Simulation summary

Q: What does DFT (r2SCAN) give for PdPtSi2 (Pmn2_1) (at 12 gigapascals)?
A: The volume is 14.1 Å³ per atom.

Task: estimate the DFT (PBEsol) result for ordered Sr0.5Ca0.5O (P-6m2) (uniaxial [1-100] strain of -1%).
Answer: orientationally averaged effective hole mass (harmonic average) 0.772 m_e, elastic strain energy 0.727 meV atom⁻¹ and axial stress under uniaxial loading (tensile positive) -1.399 GPa

Measurements on unstrained GaS (P63/mmc) find a volume of 21.57 Å³/atom (diffraction).
Q: What does DFT (LDA) give for GaS (gallium(II) sulfide) (R-3m) (under biaxial strain of +2.4% in the (0001) plane)?
A: The volume is 21.3 Å³ per atom.

Q: What does PBE+D4 give for KZnP (P63/mmc) (remark: without LO-TO splitting)?
A: The highest Γ-point phonon frequency is 342 1/cm.

Task: estimate the DFT (PBEsol) result for Fe3Ru3S8 (R-3m).
Answer: theoretical energy gap 0.00 eV

Q: What does DFT (PBEsol) give for Al2SbAs (R3m)?
A: The volume is 26.0 Å³ per atom.

Experimentally, MgSiN2 (Pna21) has a smallest direct gap of 6.35 eV (film, optical transmittance).
Q: What does DFT (PBEsol) give for beta-NaFeO2-type magnesium silicon nitride (under biaxial strain of -3% in the (100) plane)?
A: The theoretical Eg^dir is 4.667 eV.

Q: What does LAK give for N-phase sodium niobate (remark: doubtful: it includes the strain energy of another functional's geometry)?
A: The structural energy difference relative to the Pm-3m form is -56.24 meV atom⁻¹.

Q: What does DFT (PBEsol) give for HfMo3N4 (P4/mmm)?
A: The ΔHf is -0.65 eV/atom.

Task: estimate the DFT (PBE) result for ordered PbHf0.5Ti0.5O3 (Pmm2) (uniaxial [010] strain of -0.75%).
Answer: first-shell Ti bond distance (max.) 2.061 Å and average transverse strain 0.349 %

Q: What does HSEsol give for O6SnSr2Ti (Fm-3m) (in the Ba2TiSnO6 lattice)?
A: The theoretical Eg^dir is 4.255 eV.

Q: What does DFT (PBEsol) give for B2In2W (Imm2) (under +2.25% shear between [100] and [010])?
A: The density of states within about 0.2 eV of the Fermi energy is 0.327 states/eV per atom, the elastic strain energy is 1.348 meV atom⁻¹ and the σ_shear is 1.226 GPa.

Task: estimate the MACE-MPA-0 (machine-learned potential) result for CN2Nb2V (P-3m1) (remark: without LO-TO splitting).
Answer: highest Γ-point phonon frequency 505 1/cm

Q: What does HSE06@PBE give for ordered Hf0.5Zr0.5Cl4 (P2) (under biaxial strain of +2% in the (100) plane, other dimensions fixed)?
A: The theoretical Eg^dir is 5.279 eV.

Q: What does DFT (PBEsol) give for F8PdPt (C2) (uniaxial [100] strain of +0.5%) (remark: doubtful: the k-points may have missed a band edge, or a crossing of bands)?
A: The me* is 3.51 m_e.

Q: What does DFT (PBEsol) give for O2PbSeV (P4/mmm)?
A: The theoretical energy gap is 0.00 eV.

Task: estimate the PET-MAD-S 1.6 (machine-learned potential) result for ordered GaP0.6As0.4 (R3m) (under biaxial strain of -2.25% in the (0001) plane).
Answer: volume 20.5 Å³ per atom

Q: What does DFT (PBEsol) give for Ga3AlAs4 (P3m1) (+0.75% uniaxial strain along [0001]) (remark: without LO-TO splitting)?
A: The highest Γ-point phonon frequency is 360 1/cm.

Task: estimate the PET-OMat-S (machine-learned potential) result for Ruddlesden-Popper Ba2PbO4 (I4/mmm) (remark: without LO-TO splitting).
Answer: highest Γ-point phonon frequency 519 1/cm

Task: estimate the vdW-DF result for Sn2S3Se (Imm2).
Answer: me* 0.41 m_e

Task: estimate the r2SCAN+rVV10 result for HfO5W (Amm2) (remark: doubtful: it includes the strain energy of another functional's geometry).
Answer: ΔHf -2.85 eV/atom

Task: estimate the DFT (PBE) result for AlIrRuTi (P4mm) (under biaxial strain of +3.6% in the (110) plane).
Answer: elastic strain energy 43.14 meV atom⁻¹ and average in-plane stress (tensile positive) 12.56 GPa

Task: estimate the GFN1-xTB (tight binding) result for ordered NbMoSe3.5Te0.5 (Pm) (remark: doubtful: it relaxed to a cell whose proportions differ from the given one's by over 8%).
Answer: volume 18.8 Å³ per atom

Q: What does PBEsol+D3(BJ)-ATM give for CO4Si (Cmmm)?
A: The theoretical energy gap is 2.31 eV.